Calculated properties

Formula  Space group  Case  measured  Functional  Remark  Result
H2VO3  #15  spins ferromagnetic  -  rev-vdW-DF2  -  largest spin moment on one atom 1.018 μB
silicon(IV) fluoride (SiF4)  #15  on the lattice of GeF4  -  r²SCAN  doubtful  hole mass (harmonic mean over directions) 6.934 m_e
AuF2  Cmce  -  -  optB88-vdW  doubtful: a missing or small moment may come from starting with too little spin, or none  theoretical band gap 0.00 eV
bismuth tungsten oxide (Bi2WO6)  #41  -  Bi2WO6 (Pca21): volume 13.55 Å³/atom (diffraction)  PET-OMat-S (machine-learned potential)  -  volume 14.4 Å³/atom
Mg2PN3  Cmc21  +1.5% uniaxial strain along [001], other dimensions held  -  MACE-MPA-0 (machine-learned potential)  -  energy relative to the unstrained cell 1.669 meV/atom; uniaxial stress, positive in tension 3.249 GPa
ZrCrIr6  P4/mmm  -  -  MACE-MPA-0 (machine-learned potential)  -  volume 15.0 Å³/atom
NpCo2  #227  +2.25% biaxial strain in the (001) plane  -  MS-PBEl  -  net magnetic moment 0.63 μB/atom
Ca2VO4  I-42d  spins ferromagnetic  -  GGA-PBEsol  -  volume 14.7 Å³/atom
ZnCd7SeTe7  Pmm2  -  -  LMBJ  -  mean electron effective mass 0.15 m_e
SrBi2O4  #12  -1% biaxial strain in the (100) plane  -  HSE06+D3  -  longest distance from Bi to its first shell of neighbours 2.251 Å; strain normal to the (100) plane 0.197 %
WTlCl6  #216  -  -  PET-MAD-S 1.6 (machine-learned potential)  without LO-TO splitting  highest zone-center phonon frequency 377 cm-1
K2TeO2F4  #87  -  -  r²SCAN  -  volume 16.9 Å³/atom
CsGaCdCl6  #149  -  -  r2SCAN0  -  theoretical band gap 6.11 eV
WSTe  #10  -  -  LDA  -  density of states within about 0.2 eV of the Fermi level 0.312 states/eV per atom
barium metastannate (BaSnO3)  #148  at 15 GPa  -  HSE  -  change in volume -11.60 %
NbWB2  #38  -  -  GGA-PBEsol  -  density of states within about 0.2 eV of the Fermi level 0.367 states/eV per atom
Ca2SnSiP4  #82  -  -  r²SCAN  -  hole mass (harmonic mean over directions) 0.470 m_e
Co6CuAu  #10  -  -  PET-OMat-S (machine-learned potential)  -  lowest optical phonon at the zone centre (negative if imaginary) 61.26 cm⁻¹
Ca2PdAu3In2  #156  +1% biaxial strain in the (0001) plane  -  vdW-DF  -  density of states within about 0.2 eV of the Fermi level 0.467 states/eV per atom
C3H6O  #14  at 6 GPa  -  LDA  -  theoretical band gap 3.22 eV
Mg3Cd2ZnTe6  #115  -  -  GGA-PBEsol  -  hole mass (harmonic mean over directions) 0.294 m_e
WMoS3Te  -  freestanding sheet, +3.2% biaxial strain in its plane  -  optB88-vdW  -  mean electron effective mass 0.37 m_e
Rh2AlInO8  P-1  -  -  GGA-PBEsol  -  volume 10.6 Å³/atom
TiWPtCu  #6  -  -  EV93  -  theoretical band gap 0.00 eV